Computed values

Within r2SCAN, MoMn$_2$P$_{12}$ [C2/c, no. 15] (remark: without LO-TO splitting) is found to have a highest phonon wavenumber at q = 0 (without LO–TO splitting) of 530 cm-1. rock-salt yttrium nitride was studied in r2SCAN, where its r2SCAN electronic dielectric constant equals 9.64. CeCr2B6 [Immm] was studied in r2SCAN, where its modulus of rigidity equals 216.2 GPa and its Young's modulus of elasticity equals 503 GPa. Within r2SCAN with spin-orbit coupling, Li2LaSbSe4 [C2] is found to have a r2SCAN spin splitting at the valence band maximum of 27 meV, a r2SCAN-calculated Rashba SOC parameter α of the VB edge of 0.68 eV Å, a fraction of the valence-band-edge spin texture along a single axis (r2SCAN) of 86 %, a r2SCAN overall share of valence-band-edge spins along a single axis of 86 % and a r2SCAN spin splitting at the conduction band minimum of 102 meV. Within r2SCAN, Li$_3$SbO$_3$ [R3m, no. 160] is found to have a calculated E$_g$ of 3.67 eV. Within Boltzmann transport at a constant relaxation time (r2SCAN's bands fitted to HSE06's, with spin-orbit coupling), PbTe (lead telluride) [P6$_3$/mmc, no. 194] (temperature: 600, bands: hse06) is found to have an undoped Seebeck coefficient at 600 K of -55 μV/K. ScBeSi [P4/nmm, no. 129] was studied in isotropic Eliashberg theory in PBEsol, where its superconducting T$_c$ within the isotropic approximation to Eliashberg theory equals 0.5 K. Li5CdO3 [P2/c] was studied in HSE06, where its calculated E$_g$ (direct) equals 2.40 eV, its crystal density equals 3.39 g/cm³ and its E$_{hull}$ (compound itself excluded from the hull) equals 37 meV/atom. AcPdGe$_2$Si [I4mm, no. 107] was studied in PBEsol, where its crystal density equals 8.46 g/cm³ and its density of states at the Fermi level equals 0.24 per eV per atom. Within r2SCAN, cubic perovskite potassium bismuthate [Pm$\bar{3}$m, no. 221] is found to have a crystal density of 6.66 g/cm³, an E$_{hull}$ (compound itself excluded from the hull) of 74 meV/atom, an E$_{coh}$ per atom of 3.55 eV atom⁻¹ and a density of states at the Fermi level of 0.40 per eV per atom. Experiment gives BaSnO3 (Pm-3m) a smallest direct gap of 3.57 eV (cubic perovskite, single crystal, 300 K, STEM-EELS). cubic BaSnO3 [Pm-3m] was studied in evGW0 from r2SCAN, where its E$_g$^dir (evGW₀) equals 3.64 eV. LaAlH$_6$ [R$\bar{3}$m, no. 166] (temperature: 300, doping: 19) was studied in a constant relaxation time in r2SCAN with spin-orbit coupling, where its thermopower at n = 10¹⁹ cm⁻³ and T = 300 K within the constant scattering time approximation equals -327 μV/K and its S (p = 10¹⁹ cm⁻³, T = 300 K, constant τ) equals 409 μV/K. Experiment gives Li4Sr3Sb4 (Immm) a volume of 26.35 Å³/atom (diffraction). Within r2SCAN, Li$_4$Sr$_3$Sb$_4$ [Immm, no. 71] is found to have a mean atomic volume of 26.2 Å^3/atom. Ca2MgNi3N3 [P-62m] was studied in r2SCAN, where its net spin moment equals 0.00 μB/atom. ZrSeS [P3m1, no. 156] was studied in a calculation of masses (PBEsol's bands fitted to HSE06's, with spin-orbit coupling), where its assured DOS mass m$_d$* for electrons from HSE06 equals 2.01 m0. KLi$_2$SbS$_4$ [I$\bar{4}$2m, no. 121] was studied in r2SCAN, where its heat of formation equals -1.03 eV atom⁻¹. PtAl [P$\bar{6}$m2, no. 187] was studied in PBE, where its net spin moment equals 0.00 μB/atom. Na3YBi2 [P-3m1] was studied in r2SCAN+rVV10, where its electron density-of-states effective mass equals 2.44 m0, its effective electron mass m$_n$* in the direction of lowest mass equals 0.40 m0, its m*$_e$ along the heaviest axis equals 3.11 m0, its splitting between the lowest and next conduction bands at the conduction band minimum equals 1.16 eV, its hole density-of-states effective mass equals 1.29 m0 and its hole effective mass in the lightest direction equals 0.13 m0. Within r2SCAN+rVV10, Sr$_3$Mn$_4$Hg$_2$P$_6$ [C2/m, no. 12] is found to have a mean atomic volume of 21.7 Å^3/atom. La$_3$ScBi$_2$Sb$_3$ [P6$_3$/mcm, no. 193] (wavelength: 633, thickness: 10) was studied in r2SCAN+rVV10, for the best-conducting or the mean polarisation (remark: above a zero of ε1 at 1.33 eV that is too damped to count), where its lowest plasmon excitation energy (polarization-averaged or polarized along the best-conducting direction) equals 13.93 eV. Within HSE06, KTb2CuS4 [Cmcm] (remark: 4f levels left out) is found to have a calculated E$_g$ of 1.87 eV. Na$_3$LiW$_2$O$_8$ [P1, no. 1] was studied in r2SCAN, where its net spin moment equals 0.00 μB/atom. Pb$_2$InNbO$_6$ (lead indium niobate) [Imm2, no. 44] was studied in r2SCAN, where its effective mass of electrons equals 0.42 m0. KLiBe$_2$F$_6$ [I4$_1$/a, no. 88] was studied in r2SCAN+rVV10, where its crystal density equals 2.31 g/cm³, its E$_{hull}$ (compound itself excluded from the hull) equals 12 meV/atom and its E$_{coh}$ per atom equals 4.96 eV atom⁻¹.